Computed values

Task: estimate the r2SCAN result for CaCu(SeO3)2 (C2/c, No. 15).
Answer: highest phonon frequency 871 cm-1, mean phonon frequency 350 cm-1, Debye temperature of the mean phonon frequency 671 K, widest phonon gap 71 cm-1, zero point energy 65.0 meV/atom and isochoric specific heat at 298 K 0.536 J/(g K)

Q: What does r2SCAN give for Sr2LuNbO6 (P2_1/c, No. 14)?
A: The highest phonon frequency is 792 cm-1, the mean phonon frequency is 298 cm-1, the Debye temperature of the mean phonon frequency is 573 K, the widest phonon gap is 143 cm-1, the zero point energy is 55.5 meV/atom and the isochoric specific heat at 298 K is 0.379 J/(g K).

Task: estimate the r2SCAN+rVV10 result for Na4HgAs2 (R-3m, No. 166).
Answer: highest phonon frequency 259 cm-1, highest longitudinal phonon frequency at gamma 259 cm-1, mean phonon frequency 129 cm-1, Debye temperature of the mean phonon frequency 248 K, widest phonon gap 8 cm-1 and zero point energy 24.1 meV/atom

Task: estimate the r2SCAN+rVV10 result for Ca2InAlSe5 (Cmc21).
Answer: highest phonon frequency 435 cm-1, highest longitudinal phonon frequency at gamma 434 cm-1, mean phonon frequency 154 cm-1, Debye temperature of the mean phonon frequency 295 K, widest phonon gap 97 cm-1 and zero point energy 28.6 meV/atom

Task: estimate the r2SCAN+rVV10 result for Sn5SeS4 (C2/m, No. 12) (remark: may be too low, without LO-TO splitting).
Answer: highest phonon frequency 236 cm-1

Task: estimate the r2SCAN result for Gd7YO12 (I2_12_12_1, No. 24).
Answer: highest phonon frequency 587 cm-1, highest longitudinal phonon frequency at gamma 576 cm-1, mean phonon frequency 291 cm-1, Debye temperature of the mean phonon frequency 558 K, widest phonon gap 36 cm-1 and zero point energy 54.1 meV/atom

Q: What does r2SCAN+U give for SnVO4 (Cmmm, No. 65)?
A: The highest phonon frequency is 809 cm-1, the highest longitudinal phonon frequency at gamma is 795 cm-1, the mean phonon frequency is 393 cm-1, the Debye temperature of the mean phonon frequency is 755 K, the widest phonon gap is 0 cm-1 and the zero point energy is 73.2 meV/atom.

Task: estimate the r2SCAN+U result for Li2CrVO4 (C2/m, No. 12).
Answer: highest phonon frequency 687 cm-1, highest longitudinal phonon frequency at gamma 679 cm-1, mean phonon frequency 386 cm-1, Debye temperature of the mean phonon frequency 741 K, widest phonon gap 0 cm-1 and zero point energy 71.9 meV/atom

Task: estimate the r2SCAN result for AgAsO4 (C2/c, No. 15).
Answer: highest phonon frequency 866 cm-1, highest longitudinal phonon frequency at gamma 866 cm-1, mean phonon frequency 395 cm-1, Debye temperature of the mean phonon frequency 757 K, widest phonon gap 145 cm-1 and zero point energy 73.4 meV/atom

Q: What does r2SCAN+U give for MgMnTeO6 (P312, No. 149)?
A: The highest phonon frequency is 734 cm-1, the highest longitudinal phonon frequency at gamma is 731 cm-1, the mean phonon frequency is 425 cm-1, the Debye temperature of the mean phonon frequency is 816 K, the widest phonon gap is 53 cm-1 and the zero point energy is 79.1 meV/atom.

Q: What does r2SCAN give for ScIn(PO4)2 (I-4m2, No. 119)?
A: The highest phonon frequency is 1193 cm-1, the highest longitudinal phonon frequency at gamma is 1193 cm-1, the mean phonon frequency is 491 cm-1, the Debye temperature of the mean phonon frequency is 941 K, the widest phonon gap is 290 cm-1 and the zero point energy is 91.2 meV/atom.

Q: What does r2SCAN+rVV10 give for AlOCl (Pca2_1, No. 29)?
A: The highest phonon frequency is 848 cm-1, the highest longitudinal phonon frequency at gamma is 848 cm-1, the mean phonon frequency is 380 cm-1, the Debye temperature of the mean phonon frequency is 728 K, the widest phonon gap is 55 cm-1 and the zero point energy is 70.6 meV/atom.

Q: What does r2SCAN give for ZnPdF6 (R-3, No. 148)?
A: The highest phonon frequency is 654 cm-1, the highest longitudinal phonon frequency at gamma is 646 cm-1, the mean phonon frequency is 301 cm-1, the Debye temperature of the mean phonon frequency is 578 K, the widest phonon gap is 178 cm-1 and the zero point energy is 56.0 meV/atom.

Q: What does r2SCAN+rVV10 give for C6H12N6O10Zn (P-1, No. 2)?
A: The highest phonon frequency is 3649 cm-1, the highest longitudinal phonon frequency at gamma is 3649 cm-1, the mean phonon frequency is 994 cm-1, the Debye temperature of the mean phonon frequency is 1906 K, the widest phonon gap is 1498 cm-1 and the zero point energy is 184.8 meV/atom.

Q: What does r2SCAN give for Ba3MgSi2O8 (P-3, No. 147)?
A: The highest phonon frequency is 1044 cm-1, the highest longitudinal phonon frequency at gamma is 1044 cm-1, the mean phonon frequency is 376 cm-1, the Debye temperature of the mean phonon frequency is 721 K, the widest phonon gap is 282 cm-1 and the zero point energy is 69.9 meV/atom.

Task: estimate the r2SCAN+U result for CrSnO2 (P6_3/mmc, No. 194) (remark: may be too low, without LO-TO splitting).
Answer: highest phonon frequency 597 cm-1

Task: estimate the r2SCAN result for Sr3RhTi2O9 (P-3m1) (remark: has imaginary modes; may be too low, without LO-TO splitting).
Answer: highest phonon frequency 826 cm-1

Q: What does r2SCAN give for Ni5Ir (P-62m, No. 189)?
A: The highest phonon frequency is 286 cm-1, the mean phonon frequency is 188 cm-1, the Debye temperature of the mean phonon frequency is 361 K, the widest phonon gap is 0 cm-1, the zero point energy is 35.0 meV/atom and the isochoric specific heat at 298 K is 0.286 J/(g K).

Q: What does r2SCAN give for Cu2Sc2Ge4O13 (P2_1/m, No. 11)?
A: The highest phonon frequency is 1013 cm-1, the highest longitudinal phonon frequency at gamma is 1013 cm-1, the mean phonon frequency is 396 cm-1, the Debye temperature of the mean phonon frequency is 761 K, the widest phonon gap is 118 cm-1 and the zero point energy is 73.7 meV/atom.

Task: estimate the r2SCAN result for Hf2Hg (I4/mmm, No. 139).
Answer: highest phonon frequency 160 cm-1, mean phonon frequency 99 cm-1, Debye temperature of the mean phonon frequency 190 K, widest phonon gap 0 cm-1, zero point energy 18.4 meV/atom and isochoric specific heat at 298 K 0.131 J/(g K)

Q: What does r2SCAN give for Hf5Ga2C3 (R-3m, No. 166)?
A: The highest phonon frequency is 665 cm-1, the mean phonon frequency is 275 cm-1, the Debye temperature of the mean phonon frequency is 527 K, the widest phonon gap is 258 cm-1, the zero point energy is 51.1 meV/atom and the isochoric specific heat at 298 K is 0.194 J/(g K).

Task: estimate the r2SCAN+U result for Mn2CrSbO6 (P21/c).
Answer: highest phonon frequency 737 cm-1, highest longitudinal phonon frequency at gamma 733 cm-1, mean phonon frequency 356 cm-1, Debye temperature of the mean phonon frequency 683 K, widest phonon gap 10 cm-1 and zero point energy 66.2 meV/atom

Measurements on CuTe2 (Pa-3) find a Debye temperature of 210 K (calorimetric, low-temperature specific heat).
Task: estimate the r2SCAN result for pyrite-type CuTe2.
Answer: highest phonon frequency 161 cm-1, mean phonon frequency 96 cm-1, Debye temperature of the mean phonon frequency 184 K, widest phonon gap 16 cm-1, zero point energy 17.8 meV/atom and isochoric specific heat at 298 K 0.230 J/(g K)

Q: What does r2SCAN give for HfNi2Si2 (I4/mmm, No. 139)?
A: The highest phonon frequency is 514 cm-1, the mean phonon frequency is 249 cm-1, the Debye temperature of the mean phonon frequency is 478 K, the widest phonon gap is 104 cm-1, the zero point energy is 46.3 meV/atom and the isochoric specific heat at 298 K is 0.308 J/(g K).